LaAgSb2 in P4/nmm, tetragonal was studied in DFT-PBE, where its volume equals 26.9 Å³ per atom.
Experiment gives NaI (Fm-3m) a volume of 33.90 Å³/atom (diffraction). Within PET-OMAD-S (machine-learned potential), NaI in Fm-3m is found to have a volume of 32.9 Å³ per atom.